Simulation summary

rVV10 run on tetragonal Cr₃AgN (P4̄m2) finished: electronic density of states near the Fermi level (within about 0.4 eV) = 0.898 states/eV per atom, highest spin magnetic moment among all atomic sites = 1.739 μB
GGA-PBEsol run on trigonal Cr₃TaCN₃ (P3m1) finished: V/N = 8.7 A^3/atom
PBE+D3(BJ) run on GaS (P63mc) finished: lowest zone-center optical phonon frequency (negative if imaginary) = 15.51 cm⁻¹, mean high-frequency relative permittivity = 6.537, directionally averaged long-wavelength refractive index = 2.557; vs experiment: GaS (P63/mmc): refractive index 2.715 (at 633 nm); GaS (beta, hexagonal layered, P63/mmc): electronic permittivity 6.54 (single crystal, in the basal plane, 300 K, refractive index dispersion from transmission and reflection)
SCAN run on monoclinic PdNi₃Pt₂Si₂ (Pm) finished: electronic density of states near the Fermi level (within about 0.2 eV) = 0.478 states/eV per atom